Calculated properties

1. C₄NbTa₄ (#87): r2SCAN volume 12 Å³/atom
2. AsSbSr₃ (#59): PET-OMAD-S+D3(BJ) (machine-learned potential) volume 33 Å³/atom
3. InS (I4/mcm): LDA volume 23 Å³/atom; vs experimental value: InS (Pnnm): volume 23.29 Å³/atom (diffraction)
4. NiPtRu₆W₄ (#1): PBEsol volume 14 Å³/atom